DFT results

double perovskite barium manganese tungstate; r2SCAN+U; volume 14 A^3/atom
Sn4InKS10 in C2/m; r2SCAN+rVV10; volume 25 A^3/atom
Tc3Ba2O8 in Cmmm; HSE06; volume 13 A^3/atom
RuAgLaO4 in P1; r2SCAN+U; volume 14 A^3/atom
ordered Sc0.75Al0.25N in P6_3mc; r2SCAN; volume 11 A^3/atom
GaCaSb2 in Pmc2_1; r2SCAN; volume 29 A^3/atom
Li2BeF4 (FLiBe) in Fd-3m; r2SCAN; volume 8 A^3/atom [experiment: Li2BeF4 (R-3): volume 10.82 Å³/atom (diffraction)]
MnBa2Si2O7I in P4bm; HSE06; volume 16 A^3/atom
V4Pd in I4/m; r2SCAN+rVV10; volume 13 A^3/atom
SrSnO2 in P4/nmm; r2SCAN; volume 23 A^3/atom
TiGaSn in P2; r2SCAN; volume 22 A^3/atom
MoYN2 in P4/mmm; r2SCAN; volume 13 A^3/atom